Simulation summary

Calculations on a sheet of MoO3 with DFT (PBEsol) yield a m_e* of 0.57 m0.
Calculations on AgCrSSe [R3m] (pressurized to 6 GPa) with DFT (PBE) yield a volume per atom of 18.5 Å³ per atom.
With MACE-MPA-0 (machine-learned potential), we obtain for Hf5CN4 [R-3m] (remark: without LO-TO splitting) a highest-frequency Γ mode without LO–TO splitting of 501 1/cm.
Calculations on VHfAs2Cl2 [P2/m] (pressurized to 0.5 GPa) with rVV10 yield a D(E) averaged from about 0.2 eV below to about 0.2 eV above E_F of 0.467 states/eV per atom, a spin polarization near the Fermi level of 31.54 % and a maximum atom-resolved spin moment of 0.953 μB.
With DFT (PBE), we obtain for YCuCoP2 [I-4m2] (-4.5% uniaxial strain along [001]) a volume per atom of 14.2 Å³ per atom.
Calculations on GaAlN2 [P3m1] with DFT (PBEsol) yield a ΔE relative to Pmc21 of 3.82 meV per atom.
With HSE06@PBE, we obtain for Sn3SiO8 [P3m1] a calculated minimum direct energy gap of 3.566 eV.
Calculations on Cd2Hg2SeTe3 [Pmm2] with DFT (PBE) yield an a-axis length of 4.627 Å, a lattice parameter b of 9.270 Å, a c of 6.517 Å, a density of 6.461 g/cm^3 and an avg. NN distance r_NN of 2.793 Å.
Calculations on W2Mo3 [C2/m] (+0.75% uniaxial strain parallel to [100]) with r2SCAN meta-GGA yield a D(E) averaged from about 0.2 eV below to about 0.2 eV above E_F of 0.504 states/eV per atom, a strain energy of 0.990 meV per atom and a uniaxial stress (+ tensile, − compressive) of 2.881 GPa.
With DFT (PBE), we obtain for TiMoSi4 [Amm2] (+1.6% uniaxial strain along [100]) a volume per atom of 14.4 Å³ per atom.
Calculations on In3Al2AsSb4 [R3m] with PET-MAD-S 1.6 (machine-learned potential) yield a formation energy of -0.25 eV per atom.
With DFT (PBEsol), we obtain for C5HfN8 [I-4] a volume per atom of 8.9 Å³ per atom.
Calculations on CdZn3SO3 [Pm] ((001) in-plane biaxial strain of +1.5%) with DFT (PBEsol) yield a maximum first-shell bond length around cadmium of 2.562 Å and a relative change in the (001) interplanar spacing of -1.550 %.
With HSE06@PBE, we obtain for SnGeSeTe [Pm] (+1.6% strain along [010], no Poisson relaxation) a calculated minimum direct energy gap of 0.939 eV.
Calculations on ZrN [Fm-3m] (same cell size and shape as TiN) with DFT (PBEsol) yield a C44 of 127.2 GPa.
Calculations on SrCaRu2O6 [I-42m] with DFT-LDA (remark: doubtful: it includes the strain energy of another functional's geometry) yield a formation energy of -2.32 eV per atom.
With DFT (PBE), we obtain for BaTi2SnS6 [P4/mmm] a volume per atom of 22.0 Å³ per atom.
Calculations on AlAs [Pa-3] with GFN1-xTB (tight binding) yield a volume per atom of 19.4 Å³ per atom. As measured, AlAs (F-43m) has a volume of 22.67 Å³/atom (diffraction).
Calculations on AgCuAl [P3m1] (pressurized to 6 GPa) with PET-OMat-S (machine-learned potential) yield a volume per atom of 14.4 Å³ per atom.
With PBE+D3(BJ), we obtain for PbSb2O6-type SrSb2O6 [P-31m] (-3% uniaxial strain along [0001], other dimensions held) (remark: doubtful) a reciprocal of the direction-averaged inverse hole effective mass of 3.534 m0.
Calculations on SnSiGe2 [P3m1] (ordered, space group P3m1, 17% unlike pairs) with LAK (remark: doubtful: it includes the strain energy of another functional's geometry) yield an energy measured from that of the P3m1 ordering with an unlike-pair fraction of 33% of -1.378 meV per atom.
With DFT (PBEsol), we obtain for dolomite (CaMgC2O6) ((0001) in-plane biaxial strain of -2.4%) (remark: without LO-TO splitting) a highest-frequency Γ mode without LO–TO splitting of 1458 1/cm. In the lab, unstrained CaMgC2O6 (R-3) shows a highest zone-centre phonon of 1441 cm⁻¹ (295 K, Raman).
Calculations on RuPdGe [P4/nmm] with WC yield a D(E) averaged from about 0.2 eV below to about 0.2 eV above E_F of 1.263 states/eV per atom.
With revTPSS, we obtain for TaVSe5 [I4mm] (pressurized to 8 GPa) a D(E) averaged from about 0.2 eV below to about 0.2 eV above E_F of 0.553 states/eV per atom.
Calculations on NiMo [P4/mmm] with DFT (PBE) yield a volume per atom of 13.2 Å³ per atom.
Calculations on Ni3Al2TiO8 [Pmc21] with r2SCAN meta-GGA yield a net magnetic moment μ of 0.43 μB per atom.
Calculations on Ge3C [P-4m2] (applied [100]–[001] shear of +3.6%) with DFT (PBE) yield an avg. NN distance r_NN of 2.176 Å, a minimum distance from C to its nearest neighbors of 2.103 Å and a maximum first-shell bond length around carbon of 2.144 Å.
Calculations on a sheet of GeSe (+1.5% biaxial strain in its plane) with DFT-LDA yield an EA of 3.71 eV.
With PET-OMAD-S (machine-learned potential), we obtain for cubic Na3PSe4 (remark: without LO-TO splitting) a highest-frequency Γ mode without LO–TO splitting of 396 1/cm.
Calculations on a sheet of VSe2 with r2SCAN meta-GGA yield a D(E) averaged from about 0.2 eV below to about 0.2 eV above E_F of 0.829 states/eV per atom.
With PET-OMAD-S (machine-learned potential), we obtain for B2 PdBe [Pm-3m] a formation energy of -0.63 eV per atom.
With DFT (PBEsol), we obtain for HfZrN2 [P4/mmm] (+0.8% biaxial strain in the (001) plane) a volume per atom of 11.7 Å³ per atom.